PET-OMat-S (machine-learned potential) run on TaWTiC3 (C2) finished: cell volume per atom = 10.6 Å³ per atom
DFT (PBE) run on Al2NP (P3m1), uniaxially strained by -1.2% along [1-100] finished: cell volume per atom = 15.2 Å³ per atom
DFT (PBE) run on Al3B5C (Amm2) finished: cell volume per atom = 8.7 Å³ per atom
DFT (r2SCAN) run on indium phosphide (Pa-3) finished: cell volume per atom = 23.6 Å³ per atom; vs measured: InP (F-43m): volume 25.03 Å³/atom (diffraction)
DFT (r2SCAN) run on SnRh2V (I4/mmm) finished: cell volume per atom = 15.2 Å³ per atom; vs measured: volume 15.04 Å³/atom (diffraction)
DFT (PBE) run on Pb2LiCsCl6 (P4/mmm), external pressure of 4.5 GPa finished: cell volume per atom = 31.3 Å³ per atom
DFT (PBE) run on CdPbH4 (P4/mmm), external pressure of 6 GPa finished: cell volume per atom = 11.6 Å³ per atom
SevenNet-l3i5 (machine-learned potential) run on Heusler Co2MnGa (Fm-3m), +3% uniaxial strain along [110] finished: cell volume per atom = 11.8 Å³ per atom
PET-MAD-S 1.6 (machine-learned potential) run on layered alpha-lithium aluminate, (0001) biaxial strain, ε = +2.4% finished: cell volume per atom = 8.3 Å³ per atom; vs measured: unstrained LiAlO2 (P41212): volume 10.52 Å³/atom (diffraction)
PBEsol+U run on Ti3HfO8 (Cmmm) finished: cell volume per atom = 11.1 Å³ per atom
DFT (PBE) run on SnPb (F-43m) finished: cell volume per atom = 40.4 Å³ per atom
PBE+U run on CoAg2GeO4 (Pc) finished: cell volume per atom = 14.3 Å³ per atom
DFT (PBEsol) run on Na6CSe (P-6m2) finished: cell volume per atom = 22.4 Å³ per atom
DFT (LDA) run on antimony telluride (R-3m) finished: cell volume per atom = 31.3 Å³ per atom; vs measured: volume 31.24 Å³/atom (diffraction)
SevenNet-0+D3(BJ) (machine-learned potential) run on Ba2InSbSe5 (Cmc21), +1.5% uniaxial strain along [001] finished: cell volume per atom = 30.0 Å³ per atom; vs measured: unstrained Ba2InSbSe5 (Cmc21): volume 29.56 Å³/atom (153 K, diffraction)
PET-OMat-S (machine-learned potential) run on manganese(II) oxide (R-3m), uniaxially strained by -1% along [11-20] finished: cell volume per atom = 11.5 Å³ per atom; vs measured: unstrained MnO (Fm-3m): volume 10.96 Å³/atom (diffraction)